## CaNaAt₃ (P6₃/mmc, No. 194)
LAK results
V/N: 49 Å^3/atom

## zinc silicon nitride (R3m, No. 160), at 6 GPa
r²SCAN+D4 results
V/N: 10 Å^3/atom

## NiIrZrMg (F-43m, No. 216)
PET-OMat-S (machine-learned potential) results
V/N: 16 Å^3/atom

## BaS3 (P-421m), +0.5% biaxial strain in the (001) plane
DFT-r2SCAN results
V/N: 25 Å^3/atom
experimental value: unstrained BaS3 (P21212): volume 24.16 Å³/atom (diffraction)